DFT results

Crystal	Symmetry	Case	Functional	Remark	Cell volume per atom [Å3/atom]	measured
Ta3TiC2Ge2	P3m1	-	rMS-RPBEl	-	13.9	-
In2B2As3Sb	Fmm2	-	r²SCAN	-	21.7	-
C2HgN2Se2	C2/m	under 0.5 GPa	r2SCAN+D3(BJ)	-	20.7	-
Sr2RuFeS6	C2/m	-	GGA-PBEsol	-	19.2	-
ZrSn3SSe7	P3m1	-	SevenNet-l3i5+D3(BJ) (machine-learned potential)	-	25.4	-
PuOI	P4/nmm	-	r2SCAN+D3(BJ)	-	24.4	volume 24.97 Å³/atom (diffraction)
VPb2	P6_222	-	MACE-MPA-0 (machine-learned potential)	not the ground state; doubtful: it relaxed to a cell whose proportions differ from the given one's by over 8%	24.7	-
NbRuSi	Pnma	-	r²SCAN	-	14.7	-
HfSnMo2O10	P-1	-	MACE-MPA-0 (machine-learned potential)	-	17.8	-
Ti3Br2Cl4	P3m1	-	HSE06+D3	-	20.6	-
MgLa3S	Pmmm	-	MS0	-	33.0	-
VNi7	P-6m2	-	DFT-LDA	-	10.2	-
Y5Sn3N8	R-3m	-	r²SCAN	-	14.6	-
Cr3Au5	Cmmm	under 2 GPa	GGA-PBEsol	not the ground state	16.1	-
Al3SiCP2N	Pm	Pm-ordered, unlike-pair fraction 46%	r²SCAN	-	14.6	-
TiCoNi2	P4/mmm	-	GGA-PBEsol	-	11.1	-
Ti3Cu4	I4/mmm	-1.5% uniaxial strain along [110]	PET-OMat-S (machine-learned potential)	-	13.9	unstrained Ti3Cu4 (I4/mmm): volume 13.86 Å³/atom (diffraction)
AgAsF4	Pmn2_1	-	DFT-LDA	-	11.9	-
Ga6AlN3P4	R3m	-	PET-OMat-S (machine-learned potential)	-	16.7	-
ordered PbHgS0.5Se1.5	R3m	-	GGA-PBEsol	-	31.9	-
ordered Cd0.6Zn0.4Se0.6Te0.4	R3m	-	GGA-PBEsol	-	22.5	-
C7H7NO2S4	P2_1/c	-	r2SCAN+D3(BJ)	-	11.8	volume 11.97 Å³/atom (100 K, diffraction)
Pb2CaNSb	P4/mmm	-	GGA-PBEsol	-	24.0	-
As2S3	P-1	+1% uniaxial strain along [010]	rev-vdW-DF2	-	24.3	unstrained As2S3 (P-1): volume 24.42 Å³/atom (diffraction)
Sc2BiSbO6	R3	-	GGA-PBEsol	-	13.7	-
ordered NaAuSe0.5S2.5	C2	-	BLYP	-	26.9	-
La3CuO6	P2/m	-	SevenNet-0+D3(BJ) (machine-learned potential)	-	14.7	-
AlMo5	Cmmm	-	GGA-PBEsol	-	15.2	-
Pb4SbAsBr2	I-4m2	+3% biaxial strain parallel to (001)	WC	-	33.3	-
ordered Ba0.5Sr0.5AuSF	P4mm	-	GGA-PBEsol	-	19.1	-
C14H4Te12	P-1	-	r2SCAN+D3(BJ)	-	20.9	-
LiGeBiS3	P3m1	-	MACE-MPA-0 (machine-learned potential)	-	21.6	-